With r2SCAN, harmonic, we obtain for Li2Tl (Cmcm) a r2SCAN wavenumber of the lowest Γ-point optical phonon (negative when imaginary) of 31 1/cm, a largest vibrational wavenumber at the Brillouin-zone centre (r2SCAN, LO shift omitted) of 344 1/cm, a lowest r2SCAN vibrational frequency among modes that double the unit cell (negative for an imaginary mode) of 29 1/cm, a r²SCAN minimum phonon frequency (negative if imaginary, otherwise set to 0) of 0 1/cm, a highest phonon frequency calculated with r2SCAN of 358 1/cm and a ⟨ω<sub>ph</sub>⟩ (r2SCAN) of 196 1/cm.
With DFT (r2SCAN), we obtain for PbIn2O5 (Pnma) a volume per atom of 13.4 A^3/atom.
With r2SCAN+rVV10, we obtain for HfRhZn (Pnma) a modulus of rigidity of 27 GPa and a Young's modulus (Y) of 76 GPa.
Calculations on ZnNiSi2O6 (C2/c) with hybrid DFT (HSE06) yield an ω of the strongest Raman line (ω > 50 cm⁻¹, HSE06) of 317 1/cm, a Raman scattering efficiency of the strongest peak above 50 cm⁻¹ (HSE06) of 22.3 10⁻⁹ per cm and steradian, a HSE06 Raman efficiency summed over all non-longitudinal modes above 50 cm⁻¹ of 89.5 10⁻⁹ per cm and steradian, an area of the dominant Raman line normalised to that of the whole spectrum, from the HSE06 hybrid functional of 25 % and an ω<sub>max</sub>(Γ) in HSE06 without LO-TO splitting of 1081 1/cm.
Calculations on the (110) surface of Mn5Ga6 (C2/m) with DFT (r2SCAN) yield a work function Φ of 4.24 eV.
Calculations on rubidium metavanadate (Pbcm, no. 57) with hybrid DFT (HSE06) yield a calculated direct gap E<sub>g</sub>^dir of 4.72 eV. Measurements on RbVO3 (Pbcm) find a band gap of 3.1 eV (powder, 295 K, diffuse reflectance).
Calculations on Cd<sub>3</sub>BeTe<sub>4</sub> (P-43m, no. 215) with hybrid DFT (HSE06) yield a volume per atom of 31.7 A^3/atom.
Calculations on Ga<sub>2</sub>GeO<sub>5</sub> (P2<sub>1</sub>/c, no. 14) with r2SCAN+rVV10 yield a calculated density of 4.99 g/cm^3, a formation energy ΔE<sub>cp</sub> relative to the most competing phases of 37 meV atom⁻¹ and a cohesive energy of 5.06 eV atom⁻¹. In the lab, Ga2GeO5 (Pnnm) shows a density of 4.98 g/cm³.